DFT-r2SCAN predicts that stannic oxide [P321, no. 150] has a volume of 11.9 Å³ per atom. Experimentally, SnO2 (P42/mnm) has a volume of 11.91 Å³/atom (diffraction).
DFT-HSE06 predicts that ZnIn2SnAs4 [I-42m] has a volume of 27.0 Å³ per atom.